Formula & Space group & experiment & Method & Remark & Result \\
\hline
Nb₂CaO₆ & Pbam & - & r²SCAN & - & calculated least direct gap 3.55 eV \\
PuCl₂F & R3m & - & HSE & - & calculated least direct gap 3.40 eV \\
YbCaI₄ & P2/m & - & HSE & - & calculated least direct gap 3.01 eV; calculated band gap with spin-orbit coupling 2.40 eV; calculated least direct gap with spin-orbit coupling 2.40 eV \\
Co₂TeO₃F₂ & Pnma & - & HSE & - & calculated least direct gap 4.45 eV; calculated band gap with spin-orbit coupling 4.35 eV \\
SrNi2(AsO4)2 & R-3 & - & HSE & - & calculated least direct gap 4.82 eV \\
W₂Ta₂O₁₁ & R-3m & - & HSE & - & calculated least direct gap 4.34 eV; calculated band gap with spin-orbit coupling 4.20 eV; calculated least direct gap with spin-orbit coupling 4.20 eV \\
Au₂KRb₃As₂ & Pm & - & r²SCAN+rVV10 & - & calculated least direct gap 1.20 eV; calculated band gap with spin-orbit coupling 1.11 eV \\
CuSeO₄ & P-1 & - & HSE & - & calculated least direct gap 4.13 eV \\
IrSeI & C2/m & - & HSE & - & calculated least direct gap 1.68 eV; calculated band gap with spin-orbit coupling 1.54 eV; calculated least direct gap with spin-orbit coupling 1.60 eV \\
Ba2CeNbO6 & I4/m & - & r²SCAN+U & - & calculated least direct gap 0.49 eV \\
PbGeF₆ & R-3 & - & HSE & - & calculated least direct gap 6.94 eV; calculated band gap with spin-orbit coupling 6.40 eV; calculated least direct gap with spin-orbit coupling 6.51 eV \\
Ag₂Ba₅F₁₂ & C2/m & - & r²SCAN & - & calculated least direct gap 3.16 eV \\
Rb₂Fr₃Br₅ & C2/m & - & HSE & - & calculated least direct gap 5.17 eV; calculated band gap with spin-orbit coupling 4.93 eV; calculated least direct gap with spin-orbit coupling 4.96 eV \\
V₂CaO₂F₈ & C2/m & - & HSE & - & calculated least direct gap 5.33 eV; calculated band gap with spin-orbit coupling 5.25 eV \\
wurtz-stannite GaCd₂AgSe₄ & - & band gap 1.7 eV (293 K, optical absorption edge) & HSE & - & calculated least direct gap 1.53 eV; calculated band gap with spin-orbit coupling 1.47 eV \\
SrPmAl3O7 & Cmm2 & - & r²SCAN & 4f levels left out & calculated least direct gap 5.20 eV \\
Pt₂MgNa₂O₆ & C2/m & - & HSE & - & calculated least direct gap 4.00 eV; calculated band gap with spin-orbit coupling 3.66 eV; calculated least direct gap with spin-orbit coupling 3.86 eV \\
Li8FeO6 & P-1 & - & HSE & - & calculated least direct gap 2.20 eV \\
C₁₃H₁₃F₂NO₅ & P-1 & - & HSE & - & calculated least direct gap 3.33 eV; calculated band gap with spin-orbit coupling 3.23 eV \\
C₁₀H₉N₃O₄ & P-1 & - & HSE & - & calculated least direct gap 3.34 eV; calculated band gap with spin-orbit coupling 3.34 eV \\
Gd₃ONS₂ & C2/m & - & r²SCAN & - & calculated least direct gap 2.39 eV \\
SiP₂S₆ & R3 & - & HSE & - & calculated least direct gap 2.81 eV; calculated band gap with spin-orbit coupling 2.55 eV \\
K2BaCaCl6 & P21/c & - & r²SCAN+rVV10 & - & calculated least direct gap 6.05 eV \\
CaCsAsO₄ & P2₁/m & - & HSE & - & calculated least direct gap 5.77 eV; calculated band gap with spin-orbit coupling 5.77 eV \\
MnCs₃Br₅ & I4/mcm & - & HSE & - & calculated least direct gap 4.94 eV \\
Ba₄SiP₄ & P-43n & - & HSE & - & calculated least direct gap 1.75 eV; calculated band gap with spin-orbit coupling 1.73 eV \\
C₁₄H₁₈Cl₂N₂ & C2 & - & HSE & - & calculated least direct gap 5.03 eV; calculated band gap with spin-orbit coupling 4.81 eV \\
Tl2MgNpS4 & P2/m & - & HSE & - & calculated least direct gap 2.00 eV \\
starkeyite (MgSO₄·4H₂O) & - & - & HSE & - & calculated least direct gap 7.46 eV; calculated band gap with spin-orbit coupling 7.42 eV \\
YCsGeBr₆ & P312 & - & HSE & - & calculated least direct gap 4.45 eV; calculated band gap with spin-orbit coupling 4.34 eV \\
CsAgMoCl6 & P312 & - & HSE & - & calculated least direct gap 1.30 eV \\
Na3AlB4O9 & P21/m & - & HSE & - & calculated least direct gap 6.77 eV; calculated band gap with spin-orbit coupling 6.77 eV \\